Formula & Space group & System & Method & Remark & Result & expt. \\
\hline
HgGaSSe & R3m, rhombohedral & - & rVV10 & - & volume 25.1 A^3/atom & - \\
magnesium calcium nickel phosphide (MgCaNi2P2) & P-3m1, trigonal & - & WC & - & average DOS within approximately ±0.2 eV of the Fermi level 0.458 states/eV per atom & - \\
hafnium gold carbide (Hf2AuC) & R3m, rhombohedral & - & rev-vdW-DF2 & - & formation energy from the elements -0.75 eV per atom & - \\
magnesium bismuth oxide (MgBi2O6) & P42/mnm, tetragonal & (001)-plane biaxial strain: +1%, cell clamped out of plane & CAM-B3LYP & - & theoretical smallest direct gap 3.898 eV & unstrained MgBi2O6 (P42/mnm): optical gap 1.8 eV (diffuse reflectance) \\
Ba2AgAuAsP & Cm, monoclinic & - & GGA-PBEsol & doubtful: it relaxed to a cell whose proportions differ from the given one's by over 8% & average DOS within approximately ±0.4 eV of the Fermi level 0.163 states/eV per atom; ΔE_mix vs. P-6m2 Ba2Ag2AsP and P-6m2 Ba2Au2AsP 2.931 meV atom⁻¹ & - \\
Li5VO5 & C2/m & on the lattice of Li5NbO5 & HSE06 hybrid DFT & - & theoretical energy gap 2.85 eV & - \\
Rb2NbSeCl5 & I4mm, tetragonal & under an applied pressure of 4 GPa & r2SCAN meta-GGA & - & lattice parameter a 6.809 angstrom; unit-cell parameter c 9.716 angstrom; mass density 3.835 g/cm³; avg. NN distance rNN 2.620 angstrom; shortest Cl–X distance (X in the first shell) 2.397 angstrom; longest Cl–X distance (X = first-shell neighbor) 2.570 angstrom & - \\
Mg2Zn2S3Se & Cmm2 & - & r2SCAN meta-GGA & - & volume 21.9 A^3/atom & - \\
zinc oxide (ZnO) & P63/m, hexagonal & - & GW (G0W0 from HSE06) & - & theoretical smallest direct gap 3.410 eV & ZnO (P63mc): band gap 3.2 eV (300 K) \\
InAl3P3As & Pmm2, orthorhombic & - & HSE06 hybrid DFT & - & theoretical energy gap 2.07 eV & - \\
ZrRuTe & F-43m & +1.6% uniaxial strain along [111] & r2SCAN meta-GGA & - & lowest zone-center optical phonon frequency (negative if imaginary) 173.8 1/cm & - \\
Ge2S3Se & Pm & - & rVV10 & - & formation energy from the elements -0.23 eV per atom & - \\
lead sulfide (PbS2) & I4/mcm, tetragonal & - & r2SCAN meta-GGA & - & lowest zone-center optical phonon frequency (negative if imaginary) 42.35 1/cm & - \\
GeCu2O4 & Fddd & +2% biaxial strain in the (110) plane & r2SCAN+D3(BJ)-ATM & - & largest atomic spin magnetic moment 0.682 μB & unstrained GeCu2O4 (I41/amd): ordered moment 0.89 μB (for Cu, 2 K, neutron powder diffraction) \\
Zr2P2O & C2/m & - & r2SCAN meta-GGA & - & lattice parameter a 11.56 angstrom; lattice constant b 5.235 angstrom; unit-cell parameter c 7.109 angstrom; mass density 4.571 g/cm³; avg. NN distance rNN 2.280 angstrom; β (conventional cell) 118.4 degrees & - \\
B3N2P & I-4m2, tetragonal & under an applied pressure of 10 GPa & r2SCAN meta-GGA & - & volume 7.4 A^3/atom & - \\
Cs2BaCl4 & I4/mmm & - & HSE06 hybrid DFT & - & theoretical smallest direct gap 5.871 eV & - \\
CaRh3Ga2 intermetallic & P6/mmm, hexagonal & - & HSE06 hybrid DFT & - & elastic modulus C44 75.91 GPa; Poisson's ratio (Hill) 0.298; aggregate compressional wave velocity VP 5.300 km s⁻¹; speed of sound (shear waves, polycrystal) 2.842 km s⁻¹; Debye temperature ΘD from the average sound velocity 366.6 K & - \\
Ag2Ge2Si2As5P & P1, triclinic & - & SevenNet-0 (machine-learned potential) & doubtful: it relaxed to a cell whose proportions differ from the given one's by over 8% & speed of sound (shear waves, polycrystal) 1.704 km s⁻¹; Debye temperature ΘD from the average sound velocity 201.4 K & - \\
Li2InScSe3S & P1, triclinic & - & r2SCAN meta-GGA & - & me* 0.80 m₀ & - \\
Al4BAs5 & R3m, rhombohedral & - & GFN1-xTB (tight binding) & - & volume 20.0 A^3/atom & - \\
niobium selenide (NbSe2) & P63/mmc, hexagonal & - & r2SCAN+rVV10 & doubtful: it includes the strain energy of another functional's geometry & formation energy from the elements -0.98 eV per atom & - \\
VMo3 intermetallic & Immm, orthorhombic & - & HSE03 & - & average DOS within approximately ±0.2 eV of the Fermi level 0.387 states/eV per atom; ⟨vF⟩ 7.842 10⁵ m/s & - \\
In2Ga4AlP7 & Imm2 & - & HISS & - & theoretical smallest direct gap 2.351 eV & - \\
α-Bi2Te3 & - & uniaxially strained by -3.6% along [1-100], zero transverse strain & rVV10 & without LO-TO splitting & highest phonon wavenumber at q = 0 (without LO–TO splitting) 139 1/cm & unstrained Bi2Te3 (R-3m): highest zone-centre phonon 134 cm⁻¹ (single crystal, 298 K, A1g Raman mode, bulk, Raman spectroscopy) \\
C & R-3m, rhombohedral & - & DFT-LDA & - & lowest zone-center optical phonon frequency (negative if imaginary) 17.75 1/cm & - \\
Ag2HgSnS2Se2 & Fmm2, orthorhombic & (001)-plane biaxial strain: +2.4%, cell clamped out of plane & PBEsol0 & - & theoretical smallest direct gap 1.055 eV & - \\
rubidium niobium oxide (Rb3NbO4) & Imm2, orthorhombic & - & DFT-LDA & - & theoretical energy gap 3.09 eV & - \\
AuSbO4 & I-4, tetragonal & - & PET-MAD-S 1.6 (machine-learned potential) & - & volume 15.1 A^3/atom & - \\
Cs2HgClBr3 & Immm & -1% biaxial strain in the (100) plane & PET-OMAD-S (machine-learned potential) & - & E_strained − E_unstrained 0.823 meV atom⁻¹; mean in-plane normal stress in the tension-positive convention -0.360 GPa & - \\
ordered Mg0.25Cd0.75S & R3m, rhombohedral & (10-10) in-plane biaxial strain of -1.5% & HSE06 hybrid DFT & - & volume 24.4 A^3/atom & - \\
Cd4SnSiO8 & I-4 & - & GGA-PBEsol & - & me* 0.23 m₀ & - \\